First-principles data

| Compound | Symmetry | Functional | Atomic volume [Å^3/atom] | measured |
|---|---|---|---|---|
| Sc3AsTe3 | I4132 | hybrid DFT (HSE06) | 26.8 | - |
| CdGaPS | R3m | DFT (r2SCAN) | 22.5 | - |
| AgBSeS | Cc | DFT (r2SCAN) | 17.5 | - |
| Zr4In2N | I41/amd | DFT (r2SCAN) | 19.6 | - |
| Ca5Sb2Te2 | C2/m | DFT (r2SCAN) | 36.9 | - |
| Al1 N4 Ti3 | Pm-3m | DFT (r2SCAN) | 9.3 | - |
| Mn1 Pt5 | Cmmm | DFT (r2SCAN) | 15.1 | - |
| Al2 Mg3 Se6 | R-3m | r²SCAN+rVV10 | 22.6 | - |
| PbFCl-type NdSeF | - | r²SCAN+D4 | 19.3 | - |
| Au1 Ba8 N4 | R-3m | r²SCAN+rVV10 | 32.8 | - |
| Ga1 O3 Sb1 | P21/c | hybrid DFT (HSE06) | 13.3 | - |
| Bi4CdO9 | P2/c | DFT (r2SCAN) | 14.7 | - |
| Sb1 Sc2 Te1 | P63/mmc | DFT (r2SCAN) | 25.6 | - |
| Ca2 Li2 Sn3 | Cmcm | DFT (r2SCAN) | 25.6 | - |
| Hg3 La2 | Cmcm | DFT (r2SCAN) | 28.2 | - |
| Al2 Ca3 O6 | R-3c | hybrid DFT (HSE06) | 13.7 | Al2 Ca3 O6 (Pm-3m): volume = 13.43 Å³/atom (diffraction) |
| ε-GaTe | P-6m2 | DFT (r2SCAN) | 31.9 | GaTe (C2/m): volume = 29.94 Å³/atom (diffraction) |
| Fe3 Ga2 Mn3 | Pmmm | DFT (r2SCAN) | 13.1 | - |
| SrYScTe4 | P2/m | r²SCAN+rVV10 | 34.2 | - |
| Ru1 Se1 Te1 | P213 | DFT (r2SCAN) | 20.0 | - |
| In2 O1 Ti6 | C2/m | DFT (r2SCAN) | 16.3 | - |
| S1 Te3 Zn4 | Pmn21 | DFT (r2SCAN) | 26.1 | - |
| GeS2-II | - | DFT-PBEsol | 23.5 | volume = 22.88 Å³/atom (diffraction) |
| La2 O6 S1 | C2/c | r²SCAN+rVV10 | 13.6 | - |
| Ba1 O2 Sr1 | R-3m | HSEsol | 18.5 | - |
| Li1 N1 O3 | R-3c | rev-vdW-DF2 | 9.6 | - |
| Ag2 O3 | Fdd2 | r²SCANh | 12.4 | volume = 12.36 Å³/atom (diffraction) |
| SrCu4As2 | R-3m | DFT (r2SCAN) | 16.8 | volume = 17.08 Å³/atom (diffraction) |
| Mn2OF3 | Imma | r²SCAN+U | 11.9 | - |
| Al1 Ca2 Cu1 Se4 | I-42m | DFT (r2SCAN) | 27.8 | - |
| Na5UO5 | C2/m | DFT (r2SCAN) | 14.4 | - |
| Ca1 Zn2 | Imma | DFT (r2SCAN) | 20.6 | - |